Simulation summary

Task: estimate the DFT-r2SCAN result for Co3Ni4Cu3 [P3m1] (biaxially strained by -1% in the (0001) plane).
Answer: lattice constant a 2.450 Å, cell parameter along the c axis 20.54 Å, D_calc 9.362 g/cm3, average nearest-neighbor distance 2.443 Å, distance from nickel to the closest atom in its first coordination shell 2.449 Å and largest Ni–ligand distance in the first coordination shell 2.532 Å

Q: What does rev-vdW-DF2 give for β-SnSe?
A: The lattice constant a is 4.261 Å, the cell parameter along the b axis is 11.78 Å, the cell parameter along the c axis is 4.279 Å, the D_calc is 6.114 g/cm3, the average nearest-neighbor distance is 2.742 Å and the distance from selenium to the closest atom in its first coordination shell is 2.742 Å.
Experimentally, SnSe (orthorhombic, Pnma) has a density of 6.18 g/cm³.

Q: What does DFT-PBEsol give for Nb6CP5 [P2/m] (at 6 GPa)?
A: The lattice constant a is 6.050 Å, the cell parameter along the b axis is 3.374 Å, the cell parameter along the c axis is 8.639 Å, the D_calc is 6.822 g/cm3, the average nearest-neighbor distance is 2.349 Å and the distance from carbon to the closest atom in its first coordination shell is 2.141 Å.

Q: What does DFT-PBEsol give for ZnTe [P6_3mc] ([11-20] axis strained uniaxially by +0.75%)?
A: The lattice constant a is 4.278 Å, the cell parameter along the c axis is 27.95 Å, the D_calc is 5.759 g/cm3, the average nearest-neighbor distance is 2.621 Å, the distance from tellurium to the closest atom in its first coordination shell is 2.619 Å and the largest Te–ligand distance in the first coordination shell is 2.631 Å.
When unstrained ZnTe (F-43m) is measured, the density is 5.636 g/cm³ (300 K).

Q: What does DFT-PBE give for NbWO4 [Cmmm] (biaxially strained by -0.8% in the (001) plane)?
A: The lattice constant a is 6.978 Å, the cell parameter along the b axis is 7.044 Å, the cell parameter along the c axis is 2.818 Å, the D_calc is 8.170 g/cm3, the average nearest-neighbor distance is 1.998 Å and the distance from tungsten to the closest atom in its first coordination shell is 1.963 Å.

Task: estimate the DFT-r2SCAN result for BaAl2PbO6 [P4/mmm] (at 1.5 gigapascals).
Answer: lattice constant a 3.844 Å, cell parameter along the c axis 7.480 Å, D_calc 7.430 g/cm3, average nearest-neighbor distance 2.039 Å and average nearest-neighbor distance at the 12-coordinate Ba site 2.766 Å

Q: What does DFT-PBEsol give for CaCl2-type CaBr2?
A: The lattice constant a is 6.505 Å, the cell parameter along the b axis is 6.851 Å, the cell parameter along the c axis is 4.301 Å, the D_calc is 3.463 g/cm3, the average nearest-neighbor distance is 2.870 Å and the distance from calcium to the closest atom in its first coordination shell is 2.870 Å.
Experiment gives it a = 6.584, b = 6.871, c = 4.342 Å (diffraction, on the paper's own axes) and a density of 3.35 g/cm³ (298 K).

Q: What does DFT-PBEsol give for gamma-TiCu [P4/nmm] (biaxially strained by +2.25% in the (001) plane)?
A: The lattice constant a is 3.151 Å, the cell parameter along the c axis is 5.708 Å, the D_calc is 6.529 g/cm3, the average nearest-neighbor distance is 2.596 Å, the distance from titanium to the closest atom in its first coordination shell is 2.624 Å and the relative change in the (001) interplanar spacing is -2.310 %.
Experimentally, unstrained TiCu (amorphous) has a density of 6.25 g/cm³. Experimentally, unstrained TiCu (γ, B11, P4/nmm) has a = 3.12, c = 5.9 Å.

Q: What does PBE+D3(BJ) give for ordered W0.5Mo0.5Se1.75Te0.25 [P3m1]?
A: The lattice constant a is 3.305 Å, the cell parameter along the c axis is 25.77 Å, the D_calc is 8.445 g/cm3, the average nearest-neighbor distance is 2.549 Å, the distance from molybdenum to the closest atom in its first coordination shell is 2.523 Å and the largest Mo–ligand distance in the first coordination shell is 2.699 Å.

Q: What does rev-vdW-DF2 give for w-BN?
A: The lattice constant a is 2.551 Å, the cell parameter along the c axis is 4.221 Å, the D_calc is 3.464 g/cm3, the average nearest-neighbor distance is 1.565 Å and the shortest B–X distance (X any atom) is 1.565 Å.
Experiment gives it a = 2.55, c = 4.215 Å (wurtzite (B4), X-ray powder diffraction) and a density of 3.48 g/cm³ (wurtzite, 300 K).

Q: What does DFT-r2SCAN give for ordered Mg0.5Zn0.25Hg0.25S0.25Te0.75 [Pmm2] (biaxially strained by -0.5% in the (001) plane)?
A: The lattice constant a is 4.352 Å, the cell parameter along the b axis is 8.892 Å, the cell parameter along the c axis is 6.143 Å, the D_calc is 5.095 g/cm3, the average nearest-neighbor distance is 2.593 Å and the distance from zinc to the closest atom in its first coordination shell is 2.495 Å.

Q: What does DFT-PBE give for CoNiSi2 [Pmn2_1] (biaxially strained by +2% in the (100) plane)?
A: The lattice constant a is 3.052 Å, the cell parameter along the b axis is 5.326 Å, the cell parameter along the c axis is 5.917 Å, the D_calc is 6.002 g/cm3, the average nearest-neighbor distance is 2.290 Å and the distance from cobalt to the closest atom in its first coordination shell is 2.304 Å.

Q: What does DFT-PBEsol give for KLiTa2O6 [R3] (at 6 GPa)?
A: The lattice constant a is 5.414 Å, the cell parameter along the c axis is 13.70 Å, the D_calc is 7.217 g/cm3, the average nearest-neighbor distance is 2.017 Å, the distance from tantalum to the closest atom in its first coordination shell is 1.925 Å and the largest Ta–ligand distance in the first coordination shell is 2.027 Å.

Task: estimate the DFT-PBE result for Al3PAs2 [P3m1].
Answer: lattice constant a 3.999 Å, cell parameter along the c axis 19.59 Å, D_calc 3.204 g/cm3, average nearest-neighbor distance 2.431 Å, distance from phosphorus to the closest atom in its first coordination shell 2.387 Å and largest P–ligand distance in the first coordination shell 2.426 Å

Task: estimate the PBE+D3(BJ) result for W3MoS8 [Imm2] (-3% uniaxial strain along [100]).
Answer: lattice constant a 3.058 Å, cell parameter along the b axis 24.32 Å, cell parameter along the c axis 5.494 Å, D_calc 7.349 g/cm3, average nearest-neighbor distance 2.390 Å and distance from tungsten to the closest atom in its first coordination shell 2.390 Å

Task: estimate the DFT-PBEsol result for a sheet of Hf2Se3S.
Answer: lattice constant a 3.685 Å, cell parameter along the b axis 6.366 Å, average nearest-neighbor distance 2.592 Å, out-of-plane distance between the outermost atoms 3.188 Å, distance from selenium to the closest atom in its first coordination shell 2.652 Å and largest Se–ligand distance in the first coordination shell 2.669 Å

Task: estimate the DFT-PBEsol result for Sr2RuSnO6 [C2/m] ([100] axis strained uniaxially by -0.5%).
Answer: lattice constant a 9.674 Å, cell parameter along the b axis 5.610 Å, cell parameter along the c axis 5.705 Å, D_calc 6.441 g/cm3, average nearest-neighbor distance 2.092 Å and distance from tin to the closest atom in its first coordination shell 2.053 Å

Task: estimate the DFT-r2SCAN result for MgZnGeSb2 [P-6m2] (at 1 gigapascals).
Answer: lattice constant a 4.217 Å, cell parameter along the c axis 16.75 Å, D_calc 5.224 g/cm3, average nearest-neighbor distance 2.642 Å, distance from zinc to the closest atom in its first coordination shell 2.465 Å and largest Zn–ligand distance in the first coordination shell 2.628 Å

Q: What does DFT-PBE give for TbMn4Ni [P-62m]?
A: The lattice constant a is 9.051 Å and the cell parameter along the c axis is 4.021 Å.

Task: estimate the DFT-PBE result for GaAlBN3 [P3m1] (at 4.5 gigapascals).
Answer: lattice constant a 2.970 Å, cell parameter along the c axis 14.59 Å, D_calc 4.455 g/cm3, average nearest-neighbor distance 1.732 Å, distance from nitrogen to the closest atom in its first coordination shell 1.510 Å and largest N–ligand distance in the first coordination shell 1.948 Å

Q: What does DFT-PBEsol give for ordered Cd0.5Zn0.5O [P3m1] (at 10 gigapascals)?
A: The lattice constant a is 3.263 Å, the cell parameter along the c axis is 5.586 Å, the D_calc is 6.764 g/cm3, the average nearest-neighbor distance is 1.971 Å, the distance from zinc to the closest atom in its first coordination shell is 1.894 Å and the largest Zn–ligand distance in the first coordination shell is 1.970 Å.

Task: estimate the DFT-PBEsol result for GaAl2As3 [P3m1].
Answer: lattice constant a 4.015 Å, cell parameter along the c axis 9.827 Å, D_calc 4.218 g/cm3 and average nearest-neighbor distance 2.457 Å

Task: estimate the DFT-PBEsol result for BaReO3 [P63mc] (-2% biaxial strain in the (0001) plane).
Answer: lattice constant a 5.626 Å, cell parameter along the c axis 5.366 Å, D_calc 8.387 g/cm3, average nearest-neighbor distance 2.159 Å, distance from rhenium to the closest atom in its first coordination shell 2.006 Å and largest Re–ligand distance in the first coordination shell 2.025 Å

Q: What does DFT-PBEsol give for Mg2LaTaO6 [R-3] (-2% biaxial strain in the (0001) plane)?
A: The lattice constant a is 5.455 Å, the cell parameter along the c axis is 14.49 Å, the D_calc is 6.197 g/cm3, the average nearest-neighbor distance is 2.026 Å, the distance from lanthanum to the closest atom in its first coordination shell is 2.375 Å and the largest La–ligand distance in the first coordination shell is 2.375 Å.

Q: What does DFT-PBE give for AgIn2 [I4/mmm] (relaxed from I4/mmm)?
A: The lattice constant a is 3.286 Å, the cell parameter along the c axis is 12.88 Å, the D_calc is 8.062 g/cm3, the average nearest-neighbor distance is 3.055 Å and the shortest Ag–X distance (X any atom) is 3.055 Å.

Task: estimate the DFT-PBE result for Ru2B3C [Pmn21].
Answer: lattice constant a 2.806 Å, cell parameter along the b axis 8.264 Å, cell parameter along the c axis 4.606 Å, D_calc 7.667 g/cm3 and average nearest-neighbor distance 1.867 Å

Task: estimate the PBE+U result for PdMn2O4 [Pbam].
Answer: lattice constant a 5.348 Å, cell parameter along the b axis 9.543 Å and cell parameter along the c axis 3.077 Å

Q: What does DFT-PBEsol give for Pt5Pd3Si8 [Pm] (at 1.5 gigapascals)?
A: The lattice constant a is 5.545 Å, the cell parameter along the b axis is 3.552 Å, the cell parameter along the c axis is 11.90 Å, the D_calc is 10.76 g/cm3, the average nearest-neighbor distance is 2.422 Å and the distance from palladium to the closest atom in its first coordination shell is 2.418 Å.

Task: estimate the PBE+D3(BJ) result for alpha-Bi2SeO5 [Aem2] (+1.6% biaxial strain in the (001) plane).
Answer: lattice constant a 11.57 Å, cell parameter along the b axis 16.68 Å, cell parameter along the c axis 5.479 Å, D_calc 7.248 g/cm3, average nearest-neighbor distance 1.955 Å and distance from selenium to the closest atom in its first coordination shell 1.711 Å
As measured, Bi2SeO5 (Aem2) has a = 11.425, b = 16.244, c = 5.487 Å (293 K, diffraction, on the paper's own axes).

Q: What does PBE+D3(BJ) give for CuBiBr2I2 [P2/m] (at 6 GPa)?
A: The lattice constant a is 6.111 Å, the cell parameter along the b axis is 3.913 Å, the cell parameter along the c axis is 6.739 Å, the D_calc is 7.085 g/cm3, the average nearest-neighbor distance is 2.772 Å and the distance from iodine to the closest atom in its first coordination shell is 2.699 Å.

Q: What does DFT-PBEsol give for ordered Hf0.25Zr0.75O2 [I-42m] ([110] axis strained uniaxially by +0.5%)?
A: The lattice constant a is 5.065 Å, the cell parameter along the c axis is 10.33 Å, the D_calc is 7.272 g/cm3, the average nearest-neighbor distance is 2.068 Å, the distance from zirconium to the closest atom in its first coordination shell is 2.072 Å and the largest Zr–ligand distance in the first coordination shell is 2.085 Å.

Q: What does DFT-PBE give for SnNiPF [P4/mmm]?
A: The lattice constant a is 3.935 Å, the cell parameter along the c axis is 4.489 Å, the D_calc is 5.432 g/cm3, the average nearest-neighbor distance is 2.244 Å, the distance from tin to the closest atom in its first coordination shell is 2.244 Å and the largest Sn–ligand distance in the first coordination shell is 2.244 Å.